Calculated properties

ordered Ga0.75Al0.25N (space group P3m1, trigonal) by GFN1-xTB (tight binding) -> volume 13 Å^3/atom
wurtzite InSb (space group P63mc) by PET-OMat-S+D3(BJ) (machine-learned potential) -> volume 35 Å^3/atom; vs experiment: InSb (F-43m): volume 33.85 Å³/atom (diffraction)
TaWC2 (space group R-3m, rhombohedral), +0.8% uniaxial strain along [1-100] by DFT-PBE -> volume 11 Å^3/atom
HfNb3O8 (space group Pmmm, orthorhombic), +1.6% biaxial strain in the (001) plane by DFT-PBE -> volume 13 Å^3/atom
Sn2OF2 (space group C2/m, monoclinic) by DFT (LDA) -> volume 17 Å^3/atom; vs experiment: volume 18.87 Å³/atom (diffraction)
Ba3BPO7 (space group P63mc, hexagonal), +0.75% uniaxial strain along [0001] by DFT-PBE -> volume 17 Å^3/atom
InGaSSe (space group R3m, rhombohedral), -1.6% biaxial strain in the (0001) plane by PBE+D3 -> volume 25 Å^3/atom
B2 ZrPd by DFT-PBEsol -> volume 18 Å^3/atom
Mo4S3Se4Te (space group P3m1, trigonal) by GFN1-xTB (tight binding) (remark: doubtful: it relaxed to a cell whose proportions differ from the given one's by over 8%) -> volume 19 Å^3/atom
B3 ZnO by DFT-PBEsol -> volume 12 Å^3/atom; vs experiment: ZnO (P63mc): volume 11.90 Å³/atom (293 K, diffraction)
ordered Ga1.5Al0.5O3 (space group R3, rhombohedral) by DFT-PBE -> volume 10 Å^3/atom
ScNbO4 (space group P-4m2, tetragonal), at 12 GPa by DFT-PBEsol -> volume 10 Å^3/atom
ordered In0.6Al0.4P (space group I-4m2, tetragonal), -2% biaxial strain in the (001) plane by DFT-PBEsol -> volume 23 Å^3/atom
TiCrS4 (space group P-6m2, hexagonal) by rVV10 (remark: doubtful) -> volume 18 Å^3/atom
Al3PAs2 (space group P3m1, trigonal), +2.4% biaxial strain in the (0001) plane by GFN1-xTB (tight binding) -> volume 22 Å^3/atom
PtPdGeSi (space group P21/m, monoclinic), -0.5% biaxial strain in the (001) plane by DFT-PBE -> volume 16 Å^3/atom
InAl5P6 (space group P3m1, trigonal) by rev-vdW-DF2 -> volume 22 Å^3/atom
L10 NiFe by EAM (force field) -> volume 10 Å^3/atom; vs experiment: volume 11.49 Å³/atom (diffraction)
FeCo3PdNi3 (space group P-4m2, tetragonal), +2.4% uniaxial strain along [001] by SevenNet-0 (machine-learned potential) -> volume 11 Å^3/atom
YSc2In3N6 (space group Cm) by DFT-PBE -> volume 13 Å^3/atom
Li2AuIn (space group F-43m, cubic) by DFT-r2SCAN -> volume 17 Å^3/atom; vs experiment: volume 16.90 Å³/atom (diffraction)
Hf2Ni2Sn (space group P4/mbm, tetragonal), +1.5% uniaxial strain along [100] by DFT-PBE -> volume 17 Å^3/atom
VNbCN (space group P3m1, trigonal), +1.5% biaxial strain in the (11-20) plane by PET-OMat-S (machine-learned potential) -> volume 10 Å^3/atom
Cu2AuAg (space group Pmm2, orthorhombic), +0.5% biaxial strain in the (001) plane by DFT-PBE -> volume 15 Å^3/atom
CdGa2As2 (space group Cmmm, orthorhombic) by PET-OMAD-S (machine-learned potential) -> volume 20 Å^3/atom
ordered PbTe0.5S0.5 (space group P4/mmm, tetragonal), at 1 GPa by PET-OMAD-S (machine-learned potential) -> volume 29 Å^3/atom
ordered Ga0.5Al1.5O3 (space group Cm, monoclinic) by SevenNet-0 (machine-learned potential) -> volume 10 Å^3/atom
Nb2F (space group Fmmm, orthorhombic) by DFT-PBEsol -> volume 16 Å^3/atom
Ge5Si9 (space group R3m, rhombohedral), +1.5% biaxial strain in the (10-10) plane by DFT-PBE -> volume 22 Å^3/atom
W3MoSe8 (space group Pmm2), at 1.5 GPa by PBE+D3(BJ) -> volume 19 Å^3/atom
ordered In1.5Ga0.5O3 (space group R3, rhombohedral), +2% biaxial strain in the (0001) plane by DFT-r2SCAN -> volume 12 Å^3/atom
BiTe (space group P-3m1, trigonal), -1.5% biaxial strain in the (0001) plane by PBE+D3(BJ) -> volume 33 Å^3/atom; vs experiment: unstrained BiTe (P-3m1): volume 33.94 Å³/atom (diffraction)